2H-GaCuO2 in P63/mmc by PBE → length of lattice vector a 3.017 Å, c lattice constant 11.54 Å, density 6.032 g/cc, average distance from each atom to its closest neighbor 1.905 Å, shortest interatomic distance 1.868 Å [experimental value: GaCuO2 (R-3m): density 6.034 g/cm³ (X-ray)]
CdZnSSe in P3m1, under -1% of biaxial strain in the (0001) plane (on the ordered crystal's own axes) by PBE → length of lattice vector a 4.079 Å, c lattice constant 6.812 Å
HfPdAl in F-43m, Ag substituting for Pd, 6.25% Ag by PBEsol → length of lattice vector a 6.143 Å, ⟨d<sub>NN</sub>⟩ (dopant site, 8-fold coordination) 2.693 Å, change in cell volume per atom 0.251 %
LiNbO3-type TiZnO<sub>3</sub>, Al<sub>Zn</sub> center, 25% Al substitution by PBEsol → length of lattice vector a 5.036 Å, c lattice constant 13.71 Å, ⟨d<sub>NN</sub>⟩ (dopant site, 6-fold coordination) 1.934 Å, change in cell volume per atom -1.546 %
orthorhombic HgCs<sub>2</sub>S<sub>2</sub> in Pbam, #55 by PBEsol → length of lattice vector a 7.914 Å, lattice constant b 10.10 Å, c lattice constant 4.519 Å, density 4.878 g/cc, average distance from each atom to its closest neighbor 2.808 Å, average distance between each S atom and its closest neighbour 2.311 Å
rhombohedral Al<sub>3</sub>YO<sub>6</sub> in R3, #146 by LDA → length of lattice vector a 4.979 Å, c lattice constant 13.03 Å
sulvanite-type NbCu<sub>3</sub>S<sub>4</sub> by PBE → length of lattice vector a 5.541 Å, density 4.020 g/cc, average distance from each atom to its closest neighbor 2.340 Å, mean S–neighbor distance (4 nearest neighbors) 2.360 Å [experimental value: a = 5.501 Å (powder XRD)]
NbWSe4 in P-6m2, V substituting for W, 1 in 4 by PBE+D3(BJ) → length of lattice vector a 3.352 Å, c lattice constant 12.57 Å, ⟨d<sub>NN</sub>⟩ (dopant site, 6-fold coordination) 2.501 Å, change in cell volume per atom -0.494 %
hexagonal TiAs in P6<sub>3</sub>/mmc, #194 by PBE → length of lattice vector a 3.651 Å, c lattice constant 12.10 Å [experimental value: a = 3.64, c = 12.06 Å (powder)]
tetragonal ReSr<sub>2</sub>LiO<sub>6</sub> in I4/m, #87 by PBEsol → length of lattice vector a 5.510 Å, c lattice constant 7.972 Å, density 6.373 g/cc, average distance from each atom to its closest neighbor 2.041 Å, shortest interatomic distance 1.886 Å
tetragonal NbTaMgO<sub>6</sub> in P-42<sub>1</sub>m, #113 by PBEsol → length of lattice vector a 4.727 Å, c lattice constant 9.165 Å, density 6.392 g/cc, average distance from each atom to its closest neighbor 1.987 Å, shortest interatomic distance 1.966 Å
monoclinic ordered BiSbS<sub>0.5</sub>Te<sub>2.5</sub> in C2/m, #12 by PBE+D3(BJ) → length of lattice vector a 19.97 Å, lattice constant b 4.264 Å, c lattice constant 7.366 Å, density 7.100 g/cc, average distance from each atom to its closest neighbor 3.010 Å, cell angle beta (conventional cell) 96.70 deg
monoclinic ordered In<sub>0.5</sub>Ga<sub>0.25</sub>Al<sub>0.25</sub>N in Pm, #6, Cd<sub>Al</sub> center, substitution level 1/4 by PBE → length of lattice vector a 5.560 Å, lattice constant b 3.403 Å, c lattice constant 5.886 Å, ⟨d<sub>NN</sub>⟩ (dopant site, 4-fold coordination) 2.289 Å, change in cell volume per atom 2.543 %
ScCoSn in Fmmm, Ni substituting for Co, 25% Ni by PBE → length of lattice vector a 5.438 Å, lattice constant b 8.633 Å, c lattice constant 9.235 Å, ⟨d<sub>NN</sub>⟩ (dopant site, 10-fold coordination) 2.732 Å, change in cell volume per atom 0.256 %
B2 OsZr by PBE → length of lattice vector a 3.282 Å, density 13.22 g/cc, average distance from each atom to its closest neighbor 2.842 Å, shortest interatomic distance 2.842 Å [experimental value: a = 3.263 Å (diffraction)]
orthorhombic NiCo<sub>2</sub>Si<sub>6</sub> in Immm, #71 by LDA → length of lattice vector a 3.748 Å, lattice constant b 5.300 Å, c lattice constant 11.23 Å, density 5.137 g/cc, average distance from each atom to its closest neighbor 2.286 Å, shortest interatomic distance 2.280 Å
Hf<sub>2</sub>CSn MAX phase, Zr<sub>Hf</sub> center, 6.25% Zr substitution by r2SCAN (remark: doubtful: differences from other cells or methods may come from unequal k-meshes, smearings or other settings) → length of lattice vector a 3.330 Å, c lattice constant 14.44 Å, change in cell volume per atom 0.383 %
MgAl7 in R-3m, Ag substituting for Mg, 1 in 4 by PBEsol → length of lattice vector a 2.869 Å, c lattice constant 56.03 Å, ⟨d<sub>NN</sub>⟩ (dopant site, 12-fold coordination) 2.911 Å, change in cell volume per atom -1.413 %
CaF<sub>2</sub>, (010) slab, around 7 Å in thickness by PBEsol → length of lattice vector a 5.908 Å, lattice constant b 6.959 Å, average distance from each atom to its closest neighbor 2.234 Å, vertical height h between the lowest and highest atoms 6.037 Å
trigonal ordered SnS<sub>1.75</sub>Te<sub>0.25</sub> in P3m1, #156, Al<sub>Sn</sub> center (site 4 of 4), 6.25% Al substitution by r2SCAN+D3(BJ) → length of lattice vector a 3.687 Å, c lattice constant 23.94 Å, ⟨d<sub>NN</sub>⟩ (dopant site, 6-fold coordination) 2.475 Å, change in cell volume per atom -2.393 %
Ca2InN in Cmcm, C substituting for N, 25% C by PBE → length of lattice vector a 3.545 Å, lattice constant b 20.58 Å, c lattice constant 5.031 Å, ⟨d<sub>NN</sub>⟩ (dopant site, 6-fold coordination) 2.520 Å, change in cell volume per atom 2.179 %
rhombohedral ordered Mg<sub>0.4</sub>Zn<sub>0.6</sub>S in R3m, #160, Br<sub>S</sub> center (site 5 of 5), 20% Br substitution by r2SCAN → length of lattice vector a 3.921 Å, c lattice constant 51.22 Å, ⟨d<sub>NN</sub>⟩ (dopant site, 4-fold coordination) 2.810 Å, change in cell volume per atom 9.332 %
hexagonal GaLiGe in P6<sub>3</sub>mc, #186 by PBEsol → length of lattice vector a 4.196 Å, c lattice constant 6.769 Å, density 4.804 g/cc, average distance from each atom to its closest neighbor 2.606 Å, shortest interatomic distance 2.542 Å [experimental value: a = 4.175, c = 6.783 Å (X-ray diffraction), density 4.84 g/cm³ (hexagonal, from lattice constants)]
trigonal AlIn<sub>2</sub>AsSb<sub>2</sub> in P3m1, #156, Cd<sub>In</sub> center (next to 1 As and 3 Sb), substitution level 1/8 by PBE → length of lattice vector a 4.461 Å, c lattice constant 11.11 Å, ⟨d<sub>NN</sub>⟩ (dopant site, 4-fold coordination) 2.764 Å, change in cell volume per atom -0.537 %
Nb2C in P-3m1, N substituting for C, 11.1% N by PBEsol → length of lattice vector a 3.107 Å, c lattice constant 4.935 Å, ⟨d<sub>NN</sub>⟩ (dopant site, 6-fold coordination) 2.170 Å, change in cell volume per atom -0.293 %
monoclinic HfSiO<sub>4</sub> in P2<sub>1</sub>, #4, B<sub>Si</sub> center (site 1 of 2), substitution level 1/4 by PBEsol → length of lattice vector a 7.795 Å, lattice constant b 7.616 Å, c lattice constant 7.623 Å, ⟨d<sub>NN</sub>⟩ (dopant site, 4-fold coordination) 1.460 Å, change in cell volume per atom -9.426 %
orthorhombic ordered AlP<sub>0.5</sub>Sb<sub>0.5</sub> in Ima2, #46, Si<sub>P</sub> center (site 2 of 2), substitution level 1/8 by PBE → length of lattice vector a 8.240 Å, lattice constant b 8.350 Å, c lattice constant 11.80 Å, ⟨d<sub>NN</sub>⟩ (dopant site, 4-fold coordination) 2.471 Å, change in cell volume per atom 0.518 %
rhombohedral CrNaSe<sub>2</sub> in R-3m, #166, Ti<sub>Cr</sub> center, substitution level 1/7 by PBE → length of lattice vector a 3.788 Å, c lattice constant 20.53 Å, ⟨d<sub>NN</sub>⟩ (dopant site, 6-fold coordination) 2.629 Å, change in cell volume per atom 0.786 %
trigonal ordered Mg<sub>0.5</sub>Cd<sub>0.5</sub>S in P3m1, #156, P<sub>S</sub> center (next to 1 Cd and 3 Mg), substitution level 1/18 by r2SCAN → length of lattice vector a 4.117 Å, c lattice constant 6.577 Å, ⟨d<sub>NN</sub>⟩ (dopant site, 4-fold coordination) 2.556 Å, change in cell volume per atom 0.542 %
trigonal ordered Sn<sub>0.3125</sub>Ge<sub>0.6875</sub> in P3m1, #156 by PBEsol → length of lattice vector a 4.203 Å, c lattice constant 27.58 Å
ZnIn2Te4 in I-4 by PBE → length of lattice vector a 6.249 Å, c lattice constant 12.62 Å, density 5.428 g/cc, average distance from each atom to its closest neighbor 2.742 Å, mean In–neighbor distance (4 nearest neighbors) 2.850 Å [experimental value: a = 6.122, c = 12.24 Å (defect chalcopyrite, 298 K), density 5.83 g/cm³ (defect chalcopyrite)]
rhombohedral Co<sub>2</sub>LaGe in R-3m, #166 by LDA → length of lattice vector a 4.042 Å, c lattice constant 14.29 Å